Within PBE, hexagonal ReSiTi (space group No. 189) is found to have a calculated E_gap of 0.00 eV.
rhombohedral BiGdO₃ (space group No. 148) was studied in r2SCAN, where its calculated E_gap equals 3.13 eV. When BiGdO3 (fluorite-type cubic, Fm-3m) is measured, the band gap is 2.25 eV (powder, UV-Vis diffuse reflectance).
Within r²SCAN+U, NiTcO3 (space group P-1) is found to have a calculated E_gap of 1.59 eV.
rhombohedral Cs₃P₁₁ (space group No. 155) was studied in HSE06, where its calculated E_gap equals 2.69 eV.
Within r²SCAN+D4, tetragonal Bi₂BrClO₂ (space group No. 99) is found to have a calculated E_gap of 2.76 eV.
Within r²SCAN+U, tetragonal copper manganite (CuMn₂O₄) (space group No. 141) is found to have a calculated E_gap of 0.00 eV.
Within r2SCAN, trigonal C₂IrNa₂ (space group No. 164) is found to have a calculated E_gap of 0.00 eV.
Na2GaSb (space group Fm-3m) was studied in r2SCAN, where its calculated E_gap equals 0.67 eV.
Within HSE06, cubic magnesium wolframate (MgWO₄) (space group No. 216) is found to have a calculated E_gap of 6.64 eV. Experiment gives MgWO4 (wolframite, monoclinic, P2/c) a band gap of 4.06 eV.
AlPO4 (space group Cmcm) was studied in DD-r²SCANH, where its calculated E_gap equals 9.61 eV. In the lab, AlPO4 (phase not stated) shows an optical gap of 8.1 eV.
Within PBE, trigonal Y₂CH₂ (space group No. 164) is found to have a calculated E_gap of 0.00 eV.
Within DD-RSH-CAM, orthorhombic Be₂CaF₇Na (space group No. 33) is found to have a calculated E_gap of 14.82 eV.
alpha-diiron trioxide was studied in PBE+U, where its calculated E_gap equals 1.88 eV. In experiments on it, the band gap is 2.2 eV (hematite).
Within HSEsol, hexagonal BeNaP (space group No. 187) is found to have a calculated E_gap of 1.22 eV.
orthorhombic Cs₂P₂Pt (space group No. 63) was studied in an optimally tuned hybrid with spin-orbit coupling, where its calculated E_gap equals 1.59 eV.
rhombohedral BiNaSe₂ (space group No. 166) was studied in HSE06 with spin-orbit coupling, where its calculated E_gap equals 1.07 eV.
orthorhombic Br₂F₂GaNa (space group No. 63) was studied in HSE06, where its calculated E_gap equals 4.37 eV.
orthorhombic GaInS₃ (space group No. 36) was studied in DD-r²SCANH with spin-orbit coupling, where its calculated E_gap equals 3.26 eV. In the lab, GaInS3 (P61) shows a band gap of 2.73 eV (imaging spectroscopic ellipsometry).
Within r2SCAN, tetragonal Co₅Pd (space group No. 129) is found to have a calculated E_gap of 0.00 eV.
orthorhombic CoCuMnO₄ (space group No. 74) was studied in r²SCAN+U, where its calculated E_gap equals 0.00 eV.
rhombohedral S₄TaTl₃ (space group No. 161) was studied in HSE06, where its calculated E_gap equals 3.52 eV. In experiments on S4TaTl3 (I-43m), the optical gap is 2.6 eV (optical transmittance edge).
Within HSE06, rhombohedral BiFe₂LaO₆ (space group No. 146) is found to have a calculated E_gap of 3.21 eV. Measurements on BiFe2LaO6 (orthorhombic perovskite, Pnma) find a band gap of 2.17 eV (ceramic, UV-Vis-NIR diffuse reflectance).
rhombohedral CoLa₂O₆Ru (space group No. 148) was studied in r²SCAN+U, where its calculated E_gap equals 0.61 eV.
orthorhombic BrO₃RbSb₂ (space group No. 42) was studied in r²SCAN+rVV10, where its calculated E_gap equals 3.36 eV.